Calculated properties

Calculations on cubic NbO3Sr [Pm-3m, cubic] (on the lattice of SrTiO3) with GGA-PBEsol (remark: without LO-TO splitting) yield a maximum zone-center phonon frequency (no LO-TO splitting) of 773 cm^-1.
When Tc (P63/mmc) is measured, the volume is 14.30 Å³/atom (diffraction). With GGA-PBEsol, we obtain for hcp Tc a volume per atom of 14 A^3/atom.
Calculations on rhombohedral CaPd2Sn2Zr [R3m, rhombohedral] with RPBE yield a DOS near E_F (about ±0.2 eV) of 0.730 states/eV per atom.
Calculations on trigonal N4NbSc2Ta [P3m1, trigonal] (+2.4% biaxial strain in the (11-20) plane, other dimensions held) with GGA-PBE yield a mean nearest-neighbour (NN) spacing of 2.231 Å, a shortest bond length from Sc to its first coordination sphere of 2.219 Å and a distance from Sc to its farthest first-shell neighbor of 2.325 Å.
In experiments on unstrained Sn (Fd-3m), the volume is 34.19 Å³/atom (diffraction). Calculations on alpha-Sn [Fd-3m] (-0.75% biaxial strain in the (001) plane) with GFN1-xTB (tight binding) yield a volume per atom of 34 A^3/atom.
Calculations on monoclinic Al3Fe2Ga3 [P2/m, monoclinic] with GGA-PBEsol (remark: doubtful: it includes the strain energy of another functional's geometry) yield a formation energy of -0.3 eV atom⁻¹.
Calculations on tetragonal AsBiRb6 [P4/mmm, tetragonal] (at 1.5 GPa) with GGA-PBE yield a lattice parameter a of 6.032 Å, a unit cell dimension c of 8.634 Å, a density of 4.211 g/cm3, a mean nearest-neighbour (NN) spacing of 3.681 Å, a shortest bond length from Rb to its first coordination sphere of 3.652 Å and a distance from Rb to its farthest first-shell neighbor of 4.516 Å.
With MACE-MPA-0 (machine-learned potential), we obtain for Ta2WC3 [Immm] a formation energy of -0.4 eV atom⁻¹.
With SevenNet-l3i5 (machine-learned potential), we obtain for CSi2O6 [C2] a Hill-averaged shear modulus G_H of 60.57 GPa, a VRH-averaged elastic modulus E of 142.1 GPa, a ν_H of 0.173, a longitudinal sound velocity v_l (polycrystalline) of 7.377 km s⁻¹, a polycrystalline shear wave velocity of 4.640 km s⁻¹ and a Debye temperature from elastic constants of 688.7 K.
In the lab, unstrained O2Si (P42/mnm) shows an optical gap of 8.75 eV (single crystal, 290 K, optical absorption threshold). Calculations on alpha-quartz O2Si (-0.75% biaxial strain in the (0001) plane) with HSE06+D3(BJ) yield a calculated minimum direct band gap of 7.759 eV.
Measurements on AuZn (Pm-3m) find a volume of 15.58 Å³/atom (diffraction). Calculations on CsCl-type AuZn with MACE-MPA-0 (machine-learned potential) yield a volume per atom of 16 A^3/atom.
Calculations on cubic CoMo [Pm-3m, cubic] with GGA-PBE yield a magnetization M of 1.0 μB/atom.
Calculations on tetragonal Au3Pd [I4/mmm, tetragonal] (+0.75% uniaxial strain along [001]) with r²SCAN yield a DOS near E_F (about ±0.2 eV) of 0.303 states/eV per atom, an average band velocity magnitude at E_F of 9.705 10⁵ m/s, a strain energy of 0.112 meV per atom and a uniaxial stress (tension positive) of 0.269 GPa.
Calculations on rhombohedral C5Si3Ti2 [R3m, rhombohedral] (+1.6% uniaxial strain along [1-100], other dimensions held) with GGA-PBEsol (remark: doubtful) yield a CBM effective mass of 0.71 m_0.
Experiment gives HfO2 (phase not stated) an electronic permittivity of 4 (refractive index squared) and a refractive index of 2.08 (at 600 nm, 298 K). With revPBE, we obtain for HfO2 [P42/nmc] a lowest zone-center optical phonon frequency (negative if imaginary) of -38.05 cm^-1, a direction-averaged optical dielectric constant of 5.016, a n_avg (long-wavelength limit, mean over directions) of 2.240 and a signed birefringence (n_ε − n_ω) of -0.133.
Calculations on orthorhombic Ag3InO2 [Pmma, orthorhombic] with GGA-PBEsol yield a volume per atom of 18 A^3/atom.
Calculations on Al2CS [P3m1] with PET-OMat-S (machine-learned potential) yield a lowest zone-center optical phonon frequency (negative if imaginary) of 150.8 cm^-1.
With HSE06, we obtain for orthorhombic Ge2N2O [Imm2, orthorhombic] a calculated E_g of 3.9 eV.
Calculations on monoclinic Ge3O8Si [P2/m, monoclinic] (+2.4% biaxial strain in the (010) plane, other dimensions held) with GGA-PBEsol yield a hole effective mass (harmonic mean over directions) of 1.358 m_0 and a mean in-plane stress σ_∥ (positive = tensile) of 10.39 GPa.
With MACE-MPA-0 (machine-learned potential), we obtain for monoclinic Ge6SSe3Te2 [Cm, monoclinic] a lowest zone-center optical phonon frequency (negative if imaginary) of 36.67 cm^-1.
Calculations on AgHP2O6 [R32] with GGA-PBEsol yield a volume per atom of 8 A^3/atom.
With r²SCAN, we obtain for PtNi3Al4 [P4/mmm] (+1.6% biaxial strain in the (001) plane) an electronic DOS g(E_F) of 0.399 states/eV per atom.
As measured, H2Zr (I4/mmm) has a volume of 9.09 Å³/atom (diffraction). Calculations on δ-H2Zr with GGA-PBEsol yield a volume per atom of 9 A^3/atom.
With LDA, we obtain for rhombohedral La2O6SnZn [R-3, rhombohedral] (remark: doubtful) a hole effective mass (harmonic mean over directions) of 1.330 m_0.
With r2SCAN+rVV10, we obtain for B2 AlNi (at 8 GPa) a DOS near E_F (about ±0.2 eV) of 0.380 states/eV per atom, an average band velocity magnitude at E_F of 7.798 10⁵ m/s, a Drude plasma energy ħω_p averaged over directions of 7.502 eV and a ρ_0λ averaged over transport directions of 7.120 10⁻¹⁶ Ω m².
Measurements on unstrained S2W (P63/mmc) find a volume of 17.68 Å³/atom (diffraction). With PET-OMat-S+D3(BJ) (machine-learned potential), we obtain for hexagonal S2W [P63/mmc, hexagonal] (+1.2% biaxial strain in the (0001) plane) a volume per atom of 18 A^3/atom.
Calculations on RhIrO4 [Cmmm] (at 16 GPa) with GGA-PBE yield a lowest zone-center optical phonon frequency (negative if imaginary) of 111.0 cm^-1.
With PET-MAD-S 1.6 (machine-learned potential), we obtain for orthorhombic F4GeMg [Pmn21, orthorhombic] (remark: doubtful: it includes the strain energy of another functional's geometry) a formation energy of -2.8 eV atom⁻¹.
Calculations on hexagonal MoS4Zr [P-6m2, hexagonal] with PBE+D3(BJ) yield a volume per atom of 19 A^3/atom.
With rev-vdW-DF2, we obtain for monoclinic F2OPb2 [C2/m, monoclinic] (remark: doubtful) a hole effective mass (harmonic mean over directions) of 1.337 m_0.
With LDA, we obtain for monoclinic CoGe [C2/m, monoclinic] a DOS near E_F (about ±0.2 eV) of 0.549 states/eV per atom.
Calculations on NdCoGa3 [Pm-3m] with GGA-PBE yield a formation energy of -0.5 eV atom⁻¹.